Calculated properties

Task: estimate the DFT-r2SCAN result for LaRbS₄ [No. 125].
Answer: phonon thermal conductivity κ_ph in the direction where it is highest, from the Boltzmann equation with r2SCAN at 300 K 2.55 W/(m K)

Q: What does DFT-r2SCAN give for BaCa2(AsO4)2 [R-3]?
A: The phonon thermal conductivity κ_ph in the direction where it is highest, from the Boltzmann equation with r2SCAN at 300 K is 2.21 W/(m K).

Q: What does r²SCAN+rVV10 give for CuAlTe2 [I-42d]?
A: The volumetric mass density is 5.31 g/cc, the formation energy with respect to competing phases is -32 meV per atom and the cohesive energy of the solid is 3.62 eV per atom.
In experiments on it, the density is 5.5 g/cm³ (chalcopyrite).

Q: What does r²SCAN+rVV10 give for LaTaO4 [Pbcm]?
A: The total magnetic moment per atom is 0.00 Bohr magnetons per atom.

Task: estimate the DFT-r2SCAN result for AuTa₂ [No. 136].
Answer: transport spin polarization (negative if minority spins dominate) 0.00 %, smallest principal plasma frequency 1.83 eV, maximum directional plasma frequency ω_p,max 3.61 eV, ρλ figure of merit 20.5 10⁻¹⁶ Ω m², ρ_0λ along the optimal transport axis 11.9 10⁻¹⁶ Ω m² and (ρλ)_max (worst axis) 32.1 10⁻¹⁶ Ω m²

Task: estimate the DFT-r2SCAN result for a (110) slab of Bi₄Ba₁₀O₃ [No. 139].
Answer: γ_surf 0.40 J/m^2

Task: estimate the DFT-r2SCAN result for Os2AuBe3 [P4/mmm].
Answer: shear modulus μ 82 GPa and elastic modulus 217 GPa

Task: estimate the DFT-r2SCAN result for GaZr₄C₂ [No. 194].
Answer: shear modulus μ 80 GPa and elastic modulus 200 GPa

Task: estimate the r²SCAN+rVV10 result for a (101) slab of Sn₂Be₂AsP₃ [No. 5].
Answer: γ_surf 1.13 J/m^2

Q: What does Ziman's formula (on r²SCAN's electron-phonon coupling, with PBEsol's spin-orbit correction) give for HfNbB2 [Amm2]?
A: The phonon-limited TCR at 300 K (r2SCAN, including any SOC correction) is 0.455 % per K.

Q: What does DFT-r2SCAN give for AlBeY₂BO₇ [No. 4]?
A: The V/N is 10.5 Å³/atom.

Task: estimate the r²SCAN's bands fitted to HSE06's (with spin-orbit coupling) result for Zn₂SiSe₄ [No. 82] (temperature: 600, bands: hse06, carriers: holes, doping: 19).
Answer: E_g used (HSE06+SOC) 2.69 eV

Q: What does Boltzmann equation in r²SCAN+U give for Mn₅Sr₅O₁₃ [No. 83] (remark: without scattering by spins)?
A: The κ_lat anisotropy ratio (max/min) at 300 K from BTE calculations using r2SCAN with a Hubbard U correction is 1.44, the lattice thermal conductivity along the least conductive direction at 300 K (BTE, r2SCAN+U) is 3.54 W/(m K) and the r2SCAN+U direction-averaged lattice thermal conductivity κ_L at 300 K is 4.06 W/(m K).

Task: estimate the r²SCAN+rVV10 result for a (112̄) slab of InAs₂Se₆ [No. 15].
Answer: γ_surf 0.19 J/m^2

Q: What does DFT-r2SCAN give for a (213) slab of Sn₃AgK [No. 107]?
A: The γ_surf is 0.45 J/m^2.

Q: What does r²SCAN0 give for DyLiO₂ [No. 62] (remark: 4f levels left out)?
A: The calculated minimum vertical gap between the valence and conduction bands is 7.48 eV.

Q: What does r²SCAN+rVV10 give for ZrSb [P213]?
A: The V/N is 22.6 Å³/atom.

Task: estimate the Boltzmann equation in r²SCAN result for pyrochlore Y₂Ge₂O₇.
Answer: ratio of coherence conductivity κ_c to total lattice thermal conductivity κ_L at 300 K (BTE with the r2SCAN functional) 8.00 %, ratio of maximum to minimum directional lattice thermal conductivity at 300 K from the Boltzmann transport equation with the r2SCAN functional 1.00, lattice thermal conductivity along the least conductive direction at 300 K (BTE, r2SCAN) 7.83 W/(m K), average phonon broadening relative to mode frequency at 300 K from the BTE with the r2SCAN functional 2.30 % and average lattice thermal conductivity at 300 K (r2SCAN) 7.83 W/(m K)

Task: estimate the DFT-r2SCAN result for GaCdAsS [No. 25].
Answer: E_f -0.51 eV per atom

Q: What does DFT-r2SCAN give for MgNd₂Ge₂ [No. 127]?
A: The E_f is -0.86 eV per atom.

Task: estimate the r²SCAN+rVV10 result for Sn₂Rb₂O₃ [No. 166].
Answer: V/N 22.6 Å³/atom
In the lab, it shows a volume of 23.07 Å³/atom (diffraction).

Task: estimate the DFT-r2SCAN result for alpha-AlF₃ (temperature: 300, grain: 20).
Answer: phonon thermal conductivity κ_ph in the direction where it is highest, from the Boltzmann equation with r2SCAN at 300 K 25.51 W/(m K), direction-averaged phonon thermal conductivity of the isotopically pure crystal at 300 K from the Boltzmann transport equation with r2SCAN 20.66 W/(m K), relative weight of four-phonon processes in the scattering of heat-conducting phonons at 300 K (r2SCAN Boltzmann transport) 7.0 %, cutoff MFP giving half of the total lattice thermal conductivity at 300 K by the BTE with the r2SCAN meta-GGA 12.6 nm, lattice thermal conductivity along the a axis at 300 K from the Boltzmann transport equation with r2SCAN 18.24 W/(m K) and b-axis κ_l at T = 300 K obtained by solving the BTE with the r²SCAN functional 18.24 W/(m K)
Experiment gives AlF3 (phase not stated) a thermal conductivity of 0.31 W/(m K) (cross-plane, 0.194-0.544 um film on sapphire).

Task: estimate the DFT-r2SCAN result for InPtPr [No. 189] (remark: 4f moments left out).
Answer: total magnetic moment per atom 0.00 Bohr magnetons per atom

Q: What does Boltzmann equation in r²SCAN give for Hf₂CN₄ [No. 164]?
A: The ratio of coherence conductivity κ_c to total lattice thermal conductivity κ_L at 300 K (BTE with the r2SCAN functional) is 5.75 %, the ratio of maximum to minimum directional lattice thermal conductivity at 300 K from the Boltzmann transport equation with the r2SCAN functional is 1.24, the lattice thermal conductivity along the least conductive direction at 300 K (BTE, r2SCAN) is 3.11 W/(m K), the average phonon broadening relative to mode frequency at 300 K from the BTE with the r2SCAN functional is 3.62 % and the average lattice thermal conductivity at 300 K (r2SCAN) is 3.59 W/(m K).

Q: What does Eliashberg theory (on r²SCAN's linear response, with PBEsol's spin-orbit correction) give for W₄Nb [No. 12]?
A: The Sommerfeld coefficient γ (r2SCAN, SOC-corrected where applicable) is 5.03 mJ/(mol K²), the anisotropic Eliashberg Tc with the r2SCAN functional (incl. SOC correction, if any) is 0.0 K, the EPC constant λ is 0.19, the r2SCAN superconducting transition temperature from isotropic Eliashberg theory including any spin-orbit correction is 0.0 K, the λ × mean-squared phonon energy from r2SCAN (SOC correction included, if any) is 91 meV² and the ω_log (r2SCAN, with any SOC correction) is 19.6 meV.

Task: estimate the DFT-r2SCAN result for Sr₄AsI₅ [No. 12].
Answer: m_e* 0.60 m_e

Task: estimate the DFT-r2SCAN result for Tl₂Pd₃S₂ [No. 166].
Answer: E_f -0.42 eV per atom

Q: What does DFT-r2SCAN give for Zr₃YN₄ [No. 65]?
A: The shear modulus μ is 160 GPa and the elastic modulus is 392 GPa.

Q: What does r²SCAN+U give for schafarzikite-type NiSb₂O₄?
A: The phonon mean free path at 50% cumulative lattice thermal conductivity at 300 K (BTE, r2SCAN+U) is 21.8 nm and the four-phonon contribution to the total scattering rate of heat-carrying phonons at 300 K (BTE, r2SCAN+U) is 21.0 %.

Q: What does DFT-r2SCAN give for SrNiGe2 [Cmcm]?
A: The volumetric mass density is 6.14 g/cc, the formation energy with respect to competing phases is -9 meV per atom, the cohesive energy of the solid is 4.09 eV per atom and the density of states at the Fermi level is 0.51 per eV per atom.

Task: estimate the r²SCAN+rVV10 result for SnLa₃S₆ [No. 36].
Answer: calculated band gap 0.00 eV

Task: estimate the r²SCAN+rVV10 result for a (12̄1) slab of Nb₂Sr₆O₁₁ [No. 1].
Answer: γ_surf 1.16 J/m^2